DFT results

DFT (r2SCAN) run on CrZrGe (P6̄2m) finished: magnetic moment = 0.69 μB/atom
DFT (r2SCAN) run on WAg₂O₂F₄ (Pbcn) finished: density = 6.15 g/cm³
hybrid DFT (HSE06) run on KTlSe₂H₂ (I4/m) finished: computed least direct gap = 2.44 eV, computed band gap with spin-orbit coupling = 2.20 eV, computed least direct gap with spin-orbit coupling = 2.20 eV
r2SCAN+U run on SnMnF₆ (P312) finished: computed least direct gap = 3.18 eV, computed band gap with spin-orbit coupling = 3.12 eV
DFT (r2SCAN) run on AcCoSn2 (Cmcm), 119Sn Mössbauer spectrum finished: mean isomer shift against CaSnO3 or SnO2 = 1.87 mm/s
DFT (r2SCAN) run on V2Rh3Ir3 (P-6m2) finished: interband ε2 (3 eV) = 31, interband ε2 (5 eV) = 9.1
DFT (r2SCAN) run on IrFeMn₂P₂ (Pmc2₁) finished: formation energy = -0.56 eV/atom
r2SCAN+rVV10 run on BiAg₂SbTe₄ (P2/m) finished: nearest neighbours (Ag–Te) = 2.97 Å, nearest neighbours (Sb–Te) = 3.09 Å, nearest neighbours (Bi–Te) = 3.13 Å
r2SCAN+rVV10 run on InTe (indium(II) telluride) (P6̄m2) finished: bulk modulus = 23 GPa [measured: InTe (I4/mcm): bulk modulus 28.7 GPa (high-pressure diffraction)]
r2SCAN+rVV10 run on SnAuGeAs (R3m) finished: formation energy = 0.03 eV/atom
DFT (r2SCAN) run on Au₇Ag₅ (C2/m) finished: mean Bader basin volume (Ag) = 15.7 Å³, mean Bader basin volume (Au) = 18.6 Å³
hybrid DFT (HSE06) run on YBaNaBr₆ (P3̄1c) finished: computed least direct gap = 5.65 eV, computed band gap with spin-orbit coupling = 5.48 eV, computed least direct gap with spin-orbit coupling = 5.60 eV
DFT (r2SCAN) run on ZnZr₂Hf (P4/mmm) finished: wavelength (dip in reflectance) = 460 nm, reflectance (dip in reflectance) = 43 %
DFT (r2SCAN) run on MgHgP2O7 (P-1) finished: electron density of states mass = 0.63 m_e, effective density of conduction states at 300 K = 1.3e+19 per cm³, distance to the next conduction band = 1.29 eV, hole mass = 3.6 m_e, hole density of states mass = 5.6 m_e, effective density of valence states at 300 K = 3.3e+20 per cm³
DFT (r2SCAN) run on RuErSr₂O₆ double perovskite finished: mean Bader charge (Sr) = 1.62 e, mean Bader charge (Er) = 2.15 e, mean Bader charge (Ru) = 2.15 e, mean Bader charge (O) = -1.26 e
DFT (r2SCAN) run on Sc6AuAl5 (Cmmm) (remark: metallic, and in good metals electrons carry most of the heat) finished: bulk over shear modulus = 2.60, longitudinal sound speed = 5.49 km/s, transverse sound speed = 2.77 km/s, mean sound speed = 3.11 km/s, Debye temperature = 344 K, minimum lattice thermal conductivity = 0.85 W/(m K)
DFT (r2SCAN) run on V₅NbC₃ (C2/m) finished: colour CIELAB (L*) = 78, colour CIELAB (a*) = -2, colour CIELAB (b*) = 2, colour CIELAB (C*) = 3
DFT (r2SCAN) run on Chevrel-phase Mo₆BaS₈ finished: mean spins with what they induce (Mo) = 0.29 μB
DFT (r2SCAN) run on Sr2Pt2Ag (Immm) finished: colour CIELAB (L*) = 72, colour CIELAB (a*) = -2, colour CIELAB (b*) = 3, colour CIELAB (C*) = 3
r2SCAN+U+rVV10 run on FeOBr (iron(III) oxybromide) (Pmmn) finished: hole density of states mass = 2.5 m_e, effective density of valence states at 300 K = 9.9e+19 per cm³, distance to the next valence band of its spin = 0.06 eV
r2SCAN+rVV10 shifted to the HSE06 gap run on ScCuRb₂Cl₆ (Fm3̄m) finished: onset of direct absorption at 10 per μm = 4.42 eV, direct absorption at 589 nm = 0.00 per μm, efficiency of an ideal solar cell 0.5 μm thick by direct absorption = 0.4 %
DFT (r2SCAN) run on TaPd2Pt8 (C2/m) finished: absorption of a small sphere in water (400 to 700 nm) = 12 μm²/μm³, absorption of a small sphere in water (700 to 1350 nm) = 2.5 μm²/μm³
DFT (r2SCAN) run on Nb2VSn (P42/mmc) finished: volume = 17.9 Å³/atom
DFT (r2SCAN) run on Ca(PF6)F (P-1) finished: distance to the next valence band = 0.05 eV
hybrid DFT (HSE06) run on MnMg₄Te₄S (I4̄) finished: computed least direct gap = 3.22 eV, computed band gap with spin-orbit coupling = 3.04 eV
DFT (r2SCAN) run on Pt₂La₆N (P2₁/c) finished: electrons per atom (filled shells, N 2p) = 3.9, band centre from the Fermi level (filled shells, N 2p) = -3.19 eV
r2SCAN+rVV10 run on C₂₆H₂₈CoN₆O₈ (P1̄) finished: volume = 9.3 Å³/atom
DFT (r2SCAN) run on Mn₆CaAs₄ (P6̄m2) finished: elastic constant (C11) = 129 GPa, elastic constant (C12) = 34.0 GPa, elastic constant (C13) = 30.6 GPa, elastic constant (C33) = 139 GPa, elastic constant (C44) = 43.3 GPa
DFT (r2SCAN) run on In₅AuSr₂ (Cmcm) finished: reflectance (450 nm) = 61 %, reflectance (550 nm) = 59 %, reflectance (633 nm) = 62 %, reflectance (650 nm) = 62 %
DFT (r2SCAN) run on PbRbSbO₄ (P2₁/m) finished: formation energy = -1.46 eV/atom
DFT (r2SCAN) run on Zn₄ScY₅ (Pmmm) (remark: metallic, and in good metals electrons carry most of the heat) finished: bulk over shear modulus = 1.63, longitudinal sound speed = 4.57 km/s, transverse sound speed = 2.66 km/s, mean sound speed = 2.95 km/s, Debye temperature = 304 K, minimum lattice thermal conductivity = 0.66 W/(m K)
hybrid DFT (HSE06) run on NiI3 (R-3) finished: sizes of the largest moments within atomic spheres (Ni) = 1.44 μB